DFT results

formula  symmetry  theory  remark  result  experiment
tetragonal Al5Co6Fe  P4/mmm  r2SCAN  -  largest atomic moment 3.04 μB; magnetisation 0.00 T; size of the spin polarisation at Fermi level 0.00 %; lead of parallel spins over the best other order -6 meV per magnetic atom  -
monoclinic Hg2AgRb2Cl8  C2/m  r2SCAN+rVV10  -  largest atomic moment 0.34 μB; magnetisation 0.00 T; lead of parallel spins over the best other order -30 meV per magnetic atom  -
monoclinic KMn5Se6O18  C2/c  r2SCAN+U  -  largest atomic moment 4.23 μB; magnetisation 0.00 T; lead of parallel spins over the best other order -5 meV per magnetic atom  -
cubic Ta4GaTe4Se4  F-43m  r2SCAN  the magnetic order is undecided  largest atomic moment 0.14 μB; magnetisation 0.03 T; size of the spin polarisation at Fermi level 82 %  -
monoclinic AgCuBa3  P21/m  r2SCAN+rVV10  -  largest atomic moment 0.05 μB; magnetisation 0.02 T; size of the spin polarisation at Fermi level 3 %  -
Li3Al2CrO6  C2/m  r2SCAN  -  largest atomic moment 2.40 μB; magnetisation 0.00 T; lead of parallel spins over the best other order -3 meV per magnetic atom  -
Ba24Zr5WO36  P-3  r2SCAN  the magnetic order is undecided  largest atomic moment 0.77 μB; magnetisation 0.02 T; lead of parallel spins over the best other order 0.0 meV per magnetic atom  -
6H-BaFeO3  P63/mmc  r2SCAN  -  largest atomic moment 3.65 μB; magnetisation 0.62 T; size of the spin polarisation at Fermi level 100 %; lead of parallel spins over the best other order 7 meV per magnetic atom  BaFeO3 (cubic perovskite, Pm-3m): saturation moment per atom = 0.7 μB (powder, in a saturating field, magnetisation)
orthorhombic WCr7Ho8O32  I222  r2SCAN+U  4f moments left out  largest atomic moment 1.45 μB; magnetisation 0.15 T; lead of parallel spins over the best other order 3 meV per magnetic atom  -
rhombohedral Co4Ti3Mg  R-3m  r2SCAN  -  largest atomic moment 1.20 μB; magnetisation 0.22 T; size of the spin polarisation at Fermi level 88 %; lead of parallel spins over the best other order 39 meV per magnetic atom  -
orthorhombic CoMnB  Fmmm  r2SCAN  -  largest atomic moment 2.86 μB; magnetisation 0.80 T; size of the spin polarisation at Fermi level 52 %; lead of parallel spins over the best other order -25 meV per magnetic atom  -
SnMo31S64  P-6m2  r2SCAN+rVV10  -  largest atomic moment 0.29 μB; magnetisation 0.00 T; lead of parallel spins over the best other order -19 meV per magnetic atom  -